DFT results

Al6WNb (space group P4/mmm) by PBEsol => energy of formation -0.27 eV per atom
SiO2 (space group Pccn) by non-SCC DFTB (tight binding) => volume 13.0 Å³ per atom [measured: SiO2 (P3121): volume = 12.62 Å³/atom (diffraction)]